Computed values

[PBE+U] rhombohedral F₂Mn₃O₁₂Ta₄ (#166): enthalpy of formation = -3.00 eV/atom
[DFT-PBE] α-quartz-type CO₂ (remark: doubtful): directionally averaged hole effective mass (harmonic mean) = 1.772 m0
[rev-vdW-DF2] MnPS3 (C2/m), -4.5% uniaxial strain along [100], other dimensions held: magnetization M = 0.00 Bohr magnetons per atom
[DFT-PBEsol] tetragonal Pb₂HfSnO₆ (lead hafnium tin oxide) (#107): ρ = 9.683 g cm⁻³, average nearest-neighbor distance = 2.140 angstrom, unit cell dimension a = 5.793 angstrom, cell parameter along the c axis = 8.254 angstrom, average nearest-neighbor distance at the 6-coordinate Sn site = 2.059 angstrom
[DFT-PBEsol] trigonal LaIn₂N₃ (lanthanum indium nitride) (#164), at the lattice parameters of LaSc₂N₃: VRH shear modulus G = 82.19 GPa, E_VRH = 218.2 GPa, single-crystal elastic constant C11 = 322.9 GPa, single-crystal elastic constant C12 = 158.9 GPa, single-crystal elastic constant C13 = 143.1 GPa
[DFT-PBEsol] ordered AlTe₀.₂₅Se₀.₅S₀.₂₅, 2D sheet, ΔL/L0 = +4% along the in-plane direction orthogonal to a shortest lattice vector, other dimensions clamped: directionally averaged hole effective mass (harmonic mean) = 0.238 m0, strain energy = 9.932 meV atom⁻¹, in-plane uniaxial stress (+ tensile, − compressive) = 2.590 N/m
[DFT-HSE06] Hf3SSe3Te2, sheet (remark: doubtful: this k-mesh is coarse for a metal): electron affinity (EA) = 4.59 eV
[PET-OMat-S (machine-learned potential)] α-BiFeO₃, at 2.5 GPa: average volume per atom = 12.6 Å^3/atom [observed: BiFeO3 (R3c) at ambient pressure: volume 12.36 Å³/atom (296 K, diffraction)]